Simulation summary

RuAs4 in P-1 by GGA-PBEsol → hole eff. mass (directional harmonic avg.) 0.398 mₑ, arithmetic mean of the Voigt and Reuss shear moduli 73.87 GPa, VRH Young's modulus 184.3 GPa, maximum zone-centre vibrational frequency of the computational cell 296.9 cm^-1, Hill-averaged Poisson ratio 0.247, longitudinal wave speed c_L in a polycrystal 5.562 km/s
NaGaGeO4 in I-4 by r2SCAN+rVV10 → hole eff. mass (directional harmonic avg.) 2.546 mₑ
ordered Cs0.5Na0.5H in R3m by r²SCAN (remark: doubtful) → hole eff. mass (directional harmonic avg.) 0.940 mₑ
SiMoO5 in C2/c by r²SCAN → hole eff. mass (directional harmonic avg.) 3.577 mₑ, maximum zone-centre vibrational frequency of the computational cell 1071 cm^-1
YInSe3 in P21/m by WC → hole eff. mass (directional harmonic avg.) 0.399 mₑ
Mg2PbSnS4 in P2/m by r²SCAN → hole eff. mass (directional harmonic avg.) 0.342 mₑ
LiHfPdAl in F-43m by mTASK → hole eff. mass (directional harmonic avg.) 0.556 mₑ
Ca6SnSe2S6 in Fm-3m by GGA-PBEsol → hole eff. mass (directional harmonic avg.) 0.483 mₑ, arithmetic mean of the Voigt and Reuss shear moduli 32.44 GPa, VRH Young's modulus 80.13 GPa, elastic constant C11 110.0 GPa, elastic constant C12 20.59 GPa
HgAlSeI in P3m1 by BEEF-vdW → hole eff. mass (directional harmonic avg.) 0.783 mₑ
aluminum monoxycarbide in R-3m by GGA-PBEsol → hole eff. mass (directional harmonic avg.) 0.619 mₑ, arithmetic mean of the Voigt and Reuss shear moduli 128.7 GPa, VRH Young's modulus 316.4 GPa, elastic constant C11 387.8 GPa, elastic constant C12 116.0 GPa
CuZn2AlS4 in I-42m by r²SCAN → hole eff. mass (directional harmonic avg.) 0.779 mₑ
SrPbO3 in R-3 by GGA-PBEsol (remark: doubtful) → hole eff. mass (directional harmonic avg.) 2.081 mₑ
SrSnP2O8 in C2/m by WC (remark: doubtful) → hole eff. mass (directional harmonic avg.) 2.056 mₑ
CaAu2F8 in C2/m by BEEF-vdW (remark: doubtful) → hole eff. mass (directional harmonic avg.) 6.172 mₑ
BaSrZn2O4 in Pmn21 by LDA (remark: doubtful) → hole eff. mass (directional harmonic avg.) 1.555 mₑ
ordered In0.5Ga0.5S0.5Te0.5 in Pm by LDA → hole eff. mass (directional harmonic avg.) 0.673 mₑ
La4Sc2O9 in P3m1 by GGA-PBEsol (remark: doubtful) → hole eff. mass (directional harmonic avg.) 5.189 mₑ
half-Heusler YNiBi in F-43m, under 4 GPa by GGA-PBEsol (remark: doubtful: the gap is so narrow that the bands may be inverted) → hole eff. mass (directional harmonic avg.) 0.208 mₑ [measured: YNiBi (F-43m) at ambient pressure: hole mass = 0.4 m_e (powder, 300 K, density-of-states mass from Seebeck and Hall data)]
Gd3CuO6 in P-1 by LDA+U → hole eff. mass (directional harmonic avg.) 1.177 mₑ, max. atomic spin moment m_s 6.906 μB
Na3InI6 in R-3 by r2SCAN+D3(BJ)-ATM → hole eff. mass (directional harmonic avg.) 0.747 mₑ
Ba2Ga2O5 in C2/m by r²SCAN (remark: doubtful) → hole eff. mass (directional harmonic avg.) 1.401 mₑ
ZnGa2Se2Te2 in P1 by r2SCAN+D3(BJ)-ATM → hole eff. mass (directional harmonic avg.) 0.296 mₑ
lithium aluminum selenide in P-4m2 by r2SCAN+rVV10 → hole eff. mass (directional harmonic avg.) 0.851 mₑ
In2Si4O11 in P-1 by rVV10 (remark: doubtful) → hole eff. mass (directional harmonic avg.) 5.943 mₑ
ordered Mg0.25Cd0.5Hg0.25S0.25Se0.75 in Pm by r²SCAN → hole eff. mass (directional harmonic avg.) 0.280 mₑ, maximum zone-centre vibrational frequency of the computational cell 313.4 cm^-1, excess enthalpy over a mechanical mixture of Amm2 Cd3HgSSe3 and Amm2 Mg3HgSSe3 1.045 meV per atom
Na2Ga2SSe3 in C2 by mTASK → hole eff. mass (directional harmonic avg.) 0.820 mₑ
Cu2ZnIn2Se3S2 in Cm by r²SCAN (remark: doubtful: the gap is so narrow that the bands may be inverted) → hole eff. mass (directional harmonic avg.) 0.258 mₑ
BaSrPtO3 in C2/m by r²SCAN → hole eff. mass (directional harmonic avg.) 1.674 mₑ
ordered Ac2Se1.5S0.5Te in Cm by GGA-PBEsol → hole eff. mass (directional harmonic avg.) 0.410 mₑ, arithmetic mean of the Voigt and Reuss shear moduli 19.42 GPa, VRH Young's modulus 51.48 GPa, maximum zone-centre vibrational frequency of the computational cell 228.3 cm^-1, excess enthalpy over a mechanical mixture of P-3m1 Ac2S2Te and P-3m1 Ac2Se2Te 5.911 meV per atom, Hill-averaged Poisson ratio 0.326
KLiTe in Pnma by r²SCAN → hole eff. mass (directional harmonic avg.) 0.671 mₑ
HfTi2SiC4 in P3m1 by GLLB-SC → hole eff. mass (directional harmonic avg.) 1.840 mₑ
ordered Ga0.5Al0.5BAs2 in Amm2 by r²SCAN → hole eff. mass (directional harmonic avg.) 0.195 mₑ